ordered Sn0.25Ge0.5Si0.25 [I-42d] (temperature: 300, doping: 20) was studied in a constant relaxation time in r2SCAN with spin-orbit coupling, where its Seebeck coefficient with 10²⁰ electrons per cm³ at 300 K from the bands alone equals -114 μV/K and its Seebeck coefficient with 10²⁰ holes per cm³ at 300 K from the bands alone equals 84 μV/K.

Within DFT (r2SCAN), CuTcO4 [Cmcm] is found to have a volume of 13.0 Å³ per atom.

Within DFT (r2SCAN), a He interstitial (He_{i}) in Hf2ZrO6 [P42/mnm] is found to have a binding energy of one added He atom of -1.46 eV, a volume that one added He atom takes up of 1.4 Å³ and a change of the cell's net moment with one He atom added of 0.00 μB.

Within DFT (r2SCAN), Co2HfTe2 [P-3m1] is found to have a largest atomic moment of 1.16 μB, a magnetisation of 0.00 T, a size of the spin polarisation at Fermi level of 0.00 % and a lead of parallel spins over the best other order of -12.9 meV per magnetic atom.

Ni6Sn5 [C2/c] was studied in DFT (r2SCAN), where its formation energy equals -0.23 eV per atom.

Within DFT (r2SCAN), the (011) facet of K4ZnO3 [Cc] is found to have a surface energy of 0.37 J/m².

A neutral O monovacancy (V_{O}) in LaGeAsO6 [P312] was studied in DFT (r2SCAN), where its change of the net moment by a vacancy equals 0.00 μB.

Within DFT (r2SCAN), the (001) facet of K3NaFe2O8 [C2/c] (on: anion) is found to have an adsorption energy of H on an anion of -1.09 eV.

Within DFT (r2SCAN), Zr2O(AsO4)2 [C2/m] is found to have a volume of 14.3 Å³ per atom.

Within DFT (r2SCAN), CsTa2O5F [Pna21] is found to have a volume of 16.2 Å³ per atom.

Within DFT (r2SCAN), Os3Ir2B [P-6m2] is found to have a density of 20.72 g/cm³, an energy above competing phases of 51 meV/atom, a cohesive energy of 7.47 eV/atom and a states at Fermi level of 0.55 per eV per atom.

B2 ScAl [Pm-3m] was studied in DFT (r2SCAN), where its formation energy equals -0.47 eV per atom.

Within r2SCAN+U, V2Si4O13 [C2] is found to have a capacity on filling it with Li of 123 mAh/g.

Measurements on Hf3SnO8 (alloy, Pbcn) find a static permittivity of 13 (dielectric measurement). Within DFT (r2SCAN), Hf3SnO8 [P-1] is found to have a static dielectric constant of 18.9.

Within r2SCAN+U+rVV10, WMo2O6 [P42/mnm] is found to have a density of 7.39 g/cm³ and an energy above competing phases of -10 meV/atom.

The (112) facet of TiCoSi [Pnma] was studied in DFT (r2SCAN), where its surface energy equals 2.39 J/m².

LaYO2 [P4mm] was studied in DFT (r2SCAN), where its calculated band gap equals 0.00 eV.

Lu2Zr11C12 [P-1] was studied in DFT (r2SCAN), where its density equals 7.18 g/cm³, its energy above competing phases equals 24 meV/atom, its cohesive energy equals 7.42 eV/atom and its states at Fermi level equals 0.21 per eV per atom.

Within r2SCAN+rVV10, CeThO4 [P63mc] is found to have a formation energy of -3.87 eV per atom.

Within DFT (r2SCAN), Ni5Si [Cmmm] is found to have a density of 8.51 g/cm³, an energy above competing phases of 28 meV/atom, a cohesive energy of 4.92 eV/atom and a states at Fermi level of 0.82 per eV per atom.

Within DFT (r2SCAN), Cs2Mg5(BF4)12 [P-1] is found to have a bulk modulus of 5 GPa.

Within DFT (r2SCAN), Fe3Ni20B6 [Fm-3m] is found to have a net magnetic moment of 0.50 μB per atom.

hexagonal gallium(II) telluride was studied in HSE06+D3, where its net magnetic moment equals 0.00 μB per atom.

Within the study of a defect (r2SCAN, against HSE06's band edges, with one trapped carrier's self-interaction removed), N at the O position (N_{O}) in La4Si2O7Se3 [I41/amd] is found to have a defect's formation energy in mid-gap, under the growth that favours it of 0.21 eV.